First-principles data

At the r2SCAN meta-GGA level, cubic Sr2MnReO6 (space group Fm-3m, No. 225) (remark: doubtful) shows a cell volume per atom of 12.4 A^3/atom.
At the r2SCAN meta-GGA level, gamma-copper monobromide shows a cell volume per atom of 22.6 A^3/atom. When it is measured, the volume is 23.03 Å³/atom (diffraction).
At the r2SCAN+rVV10 level, monoclinic HfTa2SnSe8 (space group P2/m, No. 10) shows a lattice parameter along the a axis of 8.937 Å, a unit cell dimension b of 3.652 Å, a c-axis lattice parameter of 9.126 Å, a calculated density of 7.215 g cm⁻³, a mean distance to the closest neighbouring atom of 2.599 Å and a β angle of the conventional unit cell of 94.17 deg.
According to r2SCAN meta-GGA, rhombohedral Ga5N4P (space group R3m, No. 160) has a lattice parameter along the a axis of 3.305 Å, a c-axis lattice parameter of 41.14 Å, a calculated density of 5.578 g cm⁻³ and a mean distance to the closest neighbouring atom of 1.984 Å.